crystal  space group  system  functional  remark  result  measured
ZnAl2O4  Cmcm  -  evGW0@r2SCAN  -  calculated energy gap 6.47 eV  -
intermetallic Ta5VCr2  I4/mmm  (110)-plane biaxial strain: +4.5%  PBEsol  -  volume per atom 16.2 A^3/atom  -
full-Heusler HfNi2Sn  -  -  N12  -  electronic density of states near the Fermi level (within about 0.2 eV) 0.488 states/eV per atom; Fermi velocity averaged over the Fermi surface 4.086 10⁵ m/s; Voigt–Reuss–Hill shear modulus 58.05 GPa; Hill-averaged Young's modulus 156.0 GPa; elastic constant C11 218.1 GPa; elastic constant C12 140.5 GPa  -
Mg4SiGe3P2As6  P1  +1.5% uniaxial strain along [001]  GLLB-SC  -  orientationally averaged effective hole mass (harmonic average) 0.273 m0  -
copper titanium antimonide (CuTi2Sb3)  P-4m2  -  PET-OMAD-S (machine-learned potential)  -  Voigt–Reuss–Hill shear modulus 47.94 GPa; Hill-averaged Young's modulus 123.9 GPa; elastic constant C11 140.2 GPa; elastic constant C12 86.75 GPa; elastic constant C13 68.46 GPa; elastic constant C33 165.3 GPa  -
Xe  P63/mmc  at 3 GPa  HSE06+D3  -  volume per atom 45.5 A^3/atom  -
Mg4Ir3RhPt4Zn4  P-43m  -  r2SCAN  -  calculated energy gap 0.00 eV  -
Mn2CoSi  I4/mmm  -  SevenNet-l3i5 (machine-learned potential)  -  Voigt–Reuss–Hill shear modulus 69.98 GPa; Hill-averaged Young's modulus 184.4 GPa; elastic constant C11 322.7 GPa; elastic constant C12 21.91 GPa; elastic constant C13 160.9 GPa; elastic constant C33 185.1 GPa  -
HfVO4  C2/m  +2.4% biaxial strain in the (001) plane  MS2  -  largest single-site spin moment (m_max) 1.005 μB  -
intermetallic Sc4FeAl3  P4/mmm  (001)-plane biaxial strain: +1.6%  r2SCAN  doubtful  strain-induced change in total energy 3.205 meV per atom  -
orthorhombic iron disilicide  -  at 6 GPa  PET-OMAD-S (machine-learned potential)  -  volume per atom 11.8 A^3/atom  FeSi2 (Cmce) at ambient pressure: volume = 12.54 Å³/atom (diffraction)
tin magnesium oxide (Sn3MgO4)  Amm2  -  r2SCAN  -  orientationally averaged effective hole mass (harmonic average) 0.780 m0  -
NaNbO3  P4mm  -  PBEsol  -  E_form -2.59 eV/atom  NaNbO3 (orthorhombic, Pbcm): formation enthalpy = -1287 kJ/mol (298 K)
C2H14F4O5SeZr  P-1  -  SevenNet-0+D3(BJ) (machine-learned potential)  -  K0 21 GPa  -
GaAl4N2As3  I-4m2  at 12 GPa  HSE06  -  volume per atom 15.2 A^3/atom  -
Co3Ir2Si5  P4/mmm  -  LDA  -  calculated energy gap 0.00 eV  -